DFT results

According to PBEsol, cubic perovskite lead titanium oxide (starting symmetry: Pmmm) (remark: doubtful; without LO-TO splitting) has a highest Γ-point phonon frequency of 487 cm⁻¹. In the lab, PbTiO3 (tetragonal, P4mm) shows a highest zone-centre phonon of 794 cm⁻¹ (single crystal, A1(LO3) mode, Raman).
At the GFN1-xTB (tight binding) level, SnSi₆Ge₇ (R3, No. 146) shows a transverse acoustic velocity vT in polycrystalline form of 3.051 km s⁻¹ and a Debye temperature from elastic wave velocities of 353.1 K.
At the PBE level, In₃Au₂CuSn₆ (P-3m1, No. 164) shows a DOS near EF (about ±0.4 eV) of 0.403 states/eV per atom.
At the r2SCAN level, Ba6ZnV2O12 (C2/m) shows a largest on-site spin moment of 0.000 μ_B.
At the r2SCAN+D4 level, Cs₅Ag₃ (P3m1, No. 156) shows a DOS near EF (about ±0.2 eV) of 0.655 states/eV per atom.
According to r2SCAN, WGeO₄ (P2₁3, No. 198) has a V/N of 16 Å³ per atom.
At the GFN1-xTB (tight binding) level, InGaN2 (P3m1) (-3% uniaxial strain along [11-20]) shows a strain energy per atom of 4.531 meV atom⁻¹ and a σ (uniaxial, tension positive) of -3.239 GPa.
At the PBEsol level, TiRuCN (R3m, No. 160) shows an E_f of -0.5 eV/atom.
At the PBEsol level, MoCrSi2S2 (P2/m) (remark: not the ground state) shows a DOS near EF (about ±0.2 eV) of 0.667 states/eV per atom, an electron spin polarization in an energy window around EF of 19.52 % and a largest on-site spin moment of 0.893 μ_B.
According to optB88-vdW, magnesium metaniobate (P-42₁m, No. 113) has a calculated electronic band gap of 2.4 eV. In experiments on MgNb2O6 (Pbcn), the optical gap is 4.2 eV (single crystal, 15 K, optical absorption edge).
At the MACE-MPA-0+D3(BJ) (machine-learned potential) level, ordered CoGe₀.₅Si₀.₅ (P2₁, No. 4) (+1.5% [100] uniaxial strain) shows a strain energy per atom of 2.231 meV atom⁻¹ and a σ (uniaxial, tension positive) of 4.151 GPa.
At the PBE level, ZrTi3N4 (R-3m) (-0.8% biaxial strain in the (0001) plane) shows a DOS near EF (about ±0.2 eV) of 0.385 states/eV per atom.